Simulation summary

Zn4TlP3 (P4/mmm) / r²SCAN / formation energy -0.19 eV per atom
Li2SO4·H2O (P21) / r²SCAN / volume 10.2 Å³ per atom; vs experimental value: volume 10.33 Å³/atom (diffraction)
CsLiMnO3 (Cmcm) / r2SCAN+U / largest atomic moment 2.59 μB / magnetisation 0.00 T / lead of parallel spins over the best other order -85 meV per magnetic atom
AgMg(SO4)2 (C2/m) / r²SCAN / largest atomic moment 0.46 μB / magnetisation 0.00 T / lead of parallel spins over the best other order -14 meV per magnetic atom
YCuS2 (P212121) / HSE06 / theoretical least direct gap 2.11 eV / density 4.44 g/cm³ / energy above competing phases 44 meV/atom
BaBeAsH (P3m1) / GGA-PBE / volume 18.5 Å³ per atom
GdB2C2 (P4/mbm) / r²SCAN / density 6.44 g/cm³ / energy above competing phases -69 meV/atom / cohesive energy 6.84 eV/atom / states at Fermi level 0.18 per eV per atom
Sr2SiO4 (P21/m), ISPIN = 1 / r²SCAN / volume 14.8 Å³ per atom
KBaCd2Tl2 (P63/mmc) / r²SCAN / volume 34.1 Å³ per atom
EuMg2FeH8 (P-3m1) / r²SCAN / density 4.01 g/cm³ / energy above competing phases -18 meV/atom / cohesive energy 2.84 eV/atom
double perovskite Sr2YRuO6 / r2SCAN+rVV10 / formation energy -2.79 eV per atom
Ti2SI2 (P-3m1), ISPIN = 1 / rev-vdW-DF2 / density 5.39 g/cm³ / states at Fermi level 0.44 per eV per atom
Y4Pt3Zn (Imm2) / r²SCAN / volume 22.6 Å³ per atom
Sr2CdGe (Fm-3m) / r²SCAN / bulk modulus 35 GPa
Li6MgSiH4 (I4/mmm) / r²SCAN / shear modulus 38 GPa / Young's modulus 85 GPa
Co2Pt8Be (P4/mmm) / r²SCAN / volume 14.3 Å³ per atom
sulvanite Cu3NbTe4 (P-43m) / HSE06 / theoretical band gap 1.52 eV
MgTiSeCl3 (P21/m) / r2SCAN+U+rVV10 / density 3.13 g/cm³ / energy above competing phases 17 meV/atom
Li3SbS4 (Pmn21) / r2SCANh / formation energy -1.02 eV per atom
Gd2ZnGeO6 (P21/c) / r²SCAN / largest atomic moment 6.86 μB / magnetisation 0.00 T / lead of parallel spins over the best other order -2 meV per magnetic atom
AgCoCrS3 (R3m) / r²SCAN / density 4.56 g/cm³ / cohesive energy 3.97 eV/atom
Rb2NiP2 (Cmcm) / r2SCAN, from the elastic constants / longitudinal sound speed of a polycrystal 3.44 km/s / shear sound speed of a polycrystal 1.95 km/s / Debye temperature from the elastic constants 212 K
TaRuGe (F-43m) / r²SCAN / magnetic moment 0.00 μB per atom
TlFeOF2 (Imma) / r2SCAN+U / largest atomic moment 3.81 μB / magnetisation 0.00 T / lead of parallel spins over the best other order -240 meV per magnetic atom
NaTiF5 (P21/m) / r2SCAN+rVV10 / magnetic moment 0.00 μB per atom
VO(AsO4) (P4/n), metal: Li, role: cathode / r²SCAN / mean voltage with Li down to 1.5 V 3.08 V / capacity for Li down to 1.5 V 488 mAh/g / change of volume with Li down to 1.5 V 46 %
K3O(NO3) (R3m) / r2SCAN+rVV10 / formation energy -1.15 eV per atom
corundum-type V2O3, double counting: following, kelvin: 600 / PBEsol+DMFT at 600 K, paramagnetic / paramagnet's gap by DMFT 0.0 eV / mass enhancement by DMFT 4.5 / electronic heat capacity coefficient γ by DMFT, per formula unit 69.6 mJ/(mol K²) / paramagnet's largest lasting local moment along one axis by DMFT 1.5 μB / largest instantaneous local moment along one axis by DMFT 2.03 μB; vs experimental value: V2O3 (phase not stated): band gap 0.66 eV (low-temperature insulating phase)
LiLuI4 (P2/c) / HSE06 / theoretical least direct gap 3.98 eV
LuTeBr (Pmmn) / r2SCAN+rVV10 / density 6.44 g/cm³ / energy above competing phases 22 meV/atom / cohesive energy 4.61 eV/atom
Sr2BC2N2(CN) (Cm) / r2SCAN+rVV10 / formation energy -0.44 eV per atom
TaOCl2 (C2/m) / vdW-DF3-opt2 / theoretical band gap of a free layer 0.83 eV